Simulation summary

We ran r2SCAN meta-GGA on Al3B2P3As2 (space group R3m) (-1.5% biaxial strain in the (0001) plane) (remark: without LO-TO splitting) and found that its highest phonon wavenumber at q = 0 (without LO–TO splitting) is 743 cm-1. When PdAuIn2 (space group P-3m1) is calculated with r2SCAN meta-GGA, the lattice parameter along the a axis is 4.222 Å, the length of lattice vector c is 5.501 Å, the crystal density is 10.42 g/cm³, the avg. NN distance rNN is 2.755 Å and the mean separation ⟨d⟩ between gold and its 8 closest neighbors is 2.818 Å. When chalcopyrite ZnSiAs2 (space group I-42d) (at 1.5 GPa) is calculated with DFT (PBEsol) (remark: doubtful), the orientationally averaged electronic relative permittivity εr,∞ is 12.78 and the orientationally averaged refractive index in the long-wavelength limit is 3.575. In experiments on ZnSiAs2 (I-42d) at ambient pressure, the electronic permittivity is 10.475 (along c) and the refractive index is 3.1 (experimental value quoted from a compilation). When AcSe2Tl (space group R-3m) is calculated with DFT (PBEsol), the harmonic mean of the directional hole effective masses is 0.295 m₀, the Hill-averaged shear modulus GH is 18.93 GPa, the Hill Young's modulus EH is 48.67 GPa, the elastic stiffness coefficient c11 is 67.77 GPa and the elastic stiffness coefficient c12 is 23.46 GPa.